Simulation summary

Al<sub>2</sub>AgCl<sub>8</sub> in C2/m / r2SCAN+rVV10 / formation energy -1.5 eV/atom
Cs2PdAs2 in Cmcm / DFT (PBE) / volume 34 Å³/atom
tetragonal VPrO<sub>4</sub> in I4<sub>1</sub>/amd / DFT (r2SCAN) (remark: 4f levels left out) / theoretical least direct gap 3.39 eV [experiment: band gap = 3.06 eV (optical absorption)]
Pt<sub>2</sub>YSi in Pnma / DFT (r2SCAN) / bulk modulus 156 GPa
KAs in P2<sub>1</sub>2<sub>1</sub>2<sub>1</sub> / DFT (r2SCAN) / theoretical band gap 1.0 eV
CsFeO2 in Pna21 / r2SCAN+U+rVV10 / theoretical least direct gap 3.71 eV
PuAsSe in P4/nmm / DFT (PBEsol) / formation energy -1.0 eV/atom
L12 GaPt<sub>3</sub> / DFT (r2SCAN) / formation energy -0.5 eV/atom [experiment: formation enthalpy = -165 kJ/mol (powder, direct synthesis calorimetry at 1373 K)]
Co<sub>4</sub>KS<sub>4</sub> in I4/m, double counting: fixed, kelvin: 600 / PBEsol+DMFT at 600 K with a fixed double counting, paramagnetic / paramagnet's gap by DMFT 0.0 eV / mass enhancement by DMFT 2.6 / electronic heat capacity coefficient γ by DMFT, per formula unit 69.3 mJ/(mol K²) / paramagnet's largest lasting local moment along one axis by DMFT 1.1 μB / largest instantaneous local moment along one axis by DMFT 1.77 μB
Li2HgSc2Te5 in R3m / r2SCAN+rVV10 / formation energy -1.1 eV/atom
Ir<sub>4</sub>BaB<sub>4</sub> in P4<sub>2</sub>/n / DFT (PBE) / bulk modulus 207 GPa
CrLi<sub>4</sub>F<sub>6</sub> in Cmmm / r2SCAN+U / magnetic moment 0.0 μB/atom
CaCs<sub>2</sub>SbI in P4/nmm / optB86b-vdW (remark: the crystal is unstable) / energy to give off solid I 3.06 eV per I atom
Zn<sub>4</sub>Rh<sub>2</sub>Dy in I4/mmm / a learned potential, on a structure that the potential relaxed and DFT didn't / volume by a learned potential, on a structure that it relaxed and DFT didn't 15.59 Å³ per atom / formation energy by a learned potential, on a structure that it relaxed and DFT didn't -0.441 eV per atom / energy above rivals by a learned potential, on a structure that it relaxed and DFT didn't 99 meV per atom
PtSc<sub>3</sub>N in P4/mmm / DFT (r2SCAN) / formation energy -1.3 eV/atom
SbOF in Pnma / DFT (r2SCAN) / density 4.53 g/cm³ / cohesive energy 3.98 eV/atom
CoB in Pm-3m / DFT (PBE) / theoretical band gap 0.0 eV [experiment: CoB (Pnma): band gap = 0 eV (a metal, no gap)]
InCl in Fm-3m / DFT (r2SCAN) / density 3.83 g/cm³ / cohesive energy 2.75 eV/atom [experiment: InCl (P213): cohesive energy = 2.95 eV per atom; InCl (phase not stated): density = 4.19 g/cm³ (cubic)]
Sr4SiI3Br in C2/m / DFT (r2SCAN) / formation energy -1.5 eV/atom
PtNa<sub>2</sub>O<sub>3</sub> in Fddd / hybrid DFT (HSE06) / theoretical band gap 3.3 eV
Mn<sub>2</sub>ZnO<sub>3</sub> in P-3m1 / hybrid DFT (HSE06) / magnetic moment 0.0 μB/atom
LaSbOSe2 in P-42m / DFT (r2SCAN) / volume 25 Å³/atom
LiLuTe2 in P-3m1 / DFT (r2SCAN) / electronic permittivity by r2SCAN 7.91
NiKO<sub>2</sub> in P4/nmm / r2SCAN+U / volume 14 Å³/atom
Cs2NaScF6 in P4/mmm / DFT (r2SCAN) / formation energy -3.5 eV/atom
Ni<sub>2</sub>Ca<sub>2</sub>B in C2/c / DFT (r2SCAN) / shear modulus 23 GPa / Young's modulus 61 GPa
Sn<sub>6</sub>Pd<sub>2</sub>Li in P4/mbm / DFT (r2SCAN) / volume 22 Å³/atom
MoLaN<sub>3</sub> in R3c / r2SCAN+rVV10 / theoretical band gap 1.4 eV
TiCuCl<sub>6</sub> in P-1 / r2SCAN+U+rVV10 / formation energy -1.3 eV/atom
CrK<sub>2</sub>S<sub>2</sub> in Immm / DFT (r2SCAN) / density 2.57 g/cm³ / energy above competing phases 3 meV/atom / cohesive energy 3.39 eV/atom
BaCaSb in P-62m / r2SCAN+rVV10 / magnetic moment 0.3 μB/atom
Sm2FeMoO6 in P21/c / r2SCAN+U / volume 12 Å³/atom